DFT (r2SCAN) run on In4AlGaP2As4 in Cm, -1.5% biaxial strain in the (001) plane finished: min. optical phonon freq. at Γ (imag. as negative) = 44.43 cm⁻¹
HISS run on rhombohedral Pb3Sn2S4Se in R3m, no. 160, under biaxial strain of +0.8% in the (0001) plane finished: calculated lowest direct band-gap energy E_dir = 0.526 eV
OFR2 run on orthorhombic Sc2Ru3Ga in Cmmm, no. 65 finished: V/N = 15.1 Å^3/atom
WC run on rhombohedral KYS2 in R-3m, no. 166, under biaxial strain of +1% in the (11-20) plane finished: ΔE vs. the undeformed cell = 1.553 meV atom⁻¹, average of the two in-plane principal stresses (tension taken as positive) = 0.968 GPa
DFT (PBEsol) run on monoclinic K2CdPbO4 in P2/m, no. 10 (remark: doubtful) finished: average high-frequency dielectric constant = 4.537, static refractive index n(0) averaged over directions = 2.130
vdW-DF3-opt2 run on rhombohedral Ti2GeC in R-3m, no. 166 finished: calculated band gap Eg = 0.00 eV; vs experiment: Ti2GeC (MAX phase): band gap = 0 eV (metallic, no gap)
DFT (r2SCAN) run on CuSeO3 in P21/m, on the lattice of AgSeO3 finished: density of states within about 0.4 eV of the Fermi energy = 0.188 states/eV per atom, degree of spin polarisation around EF = -53.02 %, highest spin magnetic moment among all atomic sites = 0.606 Bohr magnetons; vs experiment: unstrained CuSeO3 (monoclinic, P21/c): ordered moment = 0.46 μB (for Cu, 1.5 K, neutron diffraction)
DFT (PBEsol) run on Rb2H4SeSI2 in Pmm2 finished: electron effective mass m* = 0.37 m₀
DFT (PBEsol) run on monoclinic ScVO4 in C2/m, no. 12 finished: min. optical phonon freq. at Γ (imag. as negative) = -211.1 cm⁻¹, average high-frequency dielectric constant = 5.564, static refractive index n(0) averaged over directions = 2.359
DD-r2SCANH run on triclinic CsRbSi2H4 in P1, no. 1 finished: calculated band gap Eg = 3.98 eV
DFT (PBEsol) run on YbWO4 in Cmmm finished: density of states within about 0.2 eV of the Fermi energy = 2.798 states/eV per atom, G_VRH = 66.64 GPa, E_Hill = 176.6 GPa, Poisson's ratio (Hill) = 0.325, longitudinal acoustic velocity (polycrystalline average) = 5.292 km/s, S-wave velocity of the polycrystalline material = 2.694 km/s
WC run on tetragonal Co3CuAl4 in P4/mmm, no. 123 finished: density of states within about 0.2 eV of the Fermi energy = 0.387 states/eV per atom
PBEsol+DMFT run on orthorhombic RuGa2 in Fddd, no. 70, at 3 gigapascals finished: maximum PM-phase persistent d-shell moment = 0.000 Bohr magnetons, largest instantaneous d-electron local moment = 1.454 Bohr magnetons
SevenNet-0+D3(BJ) (machine-learned potential) run on rhombohedral MgAl2GeO6 in R3, no. 146 finished: G_VRH = 113.9 GPa, E_Hill = 288.8 GPa, stiffness matrix element C11 = 383.5 GPa, stiffness matrix element C12 = 151.0 GPa, stiffness matrix element C13 = 109.8 GPa, stiffness matrix element C33 = 362.8 GPa
DFT (LDA) run on cubic Pd3Al in Pm-3m, no. 221 finished: density of states within about 0.2 eV of the Fermi energy = 0.785 states/eV per atom, mean Fermi speed = 3.617 10⁵ m/s
hybrid DFT (HSE06) run on rhombohedral Pb5SSe4 in R3m, no. 160 finished: V/N = 37.8 Å^3/atom
MACE-MPA-0 (machine-learned potential) run on monoclinic Cd6Te5Se in Cm, no. 8, under biaxial strain of +0.75% in the (010) plane finished: min. optical phonon freq. at Γ (imag. as negative) = 25.58 cm⁻¹
DFT (PBEsol) run on tetragonal MoIr4Al5 in P4/mmm, no. 123 finished: density of states within about 0.2 eV of the Fermi energy = 0.428 states/eV per atom, G_VRH = 108.7 GPa, E_Hill = 281.8 GPa, stiffness matrix element C11 = 342.7 GPa, stiffness matrix element C12 = 195.2 GPa, stiffness matrix element C13 = 168.6 GPa
rVV10 run on tetragonal Y2Sc2CSb2 in I4/mmm, no. 139 finished: density of states within about 0.2 eV of the Fermi energy = 0.960 states/eV per atom
r2SCAN+D3(BJ)+SOC run on tetragonal WPtCu in P4/nmm, no. 129, ε_biax = +2% in the (110) plane, all other strains zero finished: calculated band gap Eg = 0.00 eV
DFT (PBEsol) run on cubic TiSe2 in Fd-3m, no. 227, constrained to the TiS2 lattice finished: density of states within about 0.4 eV of the Fermi energy = 0.321 states/eV per atom
DFT (r2SCAN) run on rhombohedral Lu2C3N6 in R-3c, no. 167, +1.6% strain applied along the [1-100] axis (remark: without LO-TO splitting) finished: highest phonon wavenumber at q = 0 (without LO–TO splitting) = 2272 cm⁻¹; vs experiment: unstrained Lu2C3N6 (R-3c): highest zone-centre phonon = 2080 cm⁻¹ (infrared)
DFT (r2SCAN) run on cubic ScLaInSn in F-43m, no. 216 finished: D_calc = 6.441 g/cm^3, average nearest-neighbour interatomic distance = 3.269 Å, lattice parameter a = 7.550 Å, mean bond length between the Sc site and its 8 nearest neighbours = 3.269 Å
hybrid DFT (HSE06) run on cubic SnGe5N8 in F-43m, no. 216, under biaxial strain of +0.8% in the (001) plane finished: calculated band gap Eg = 2.93 eV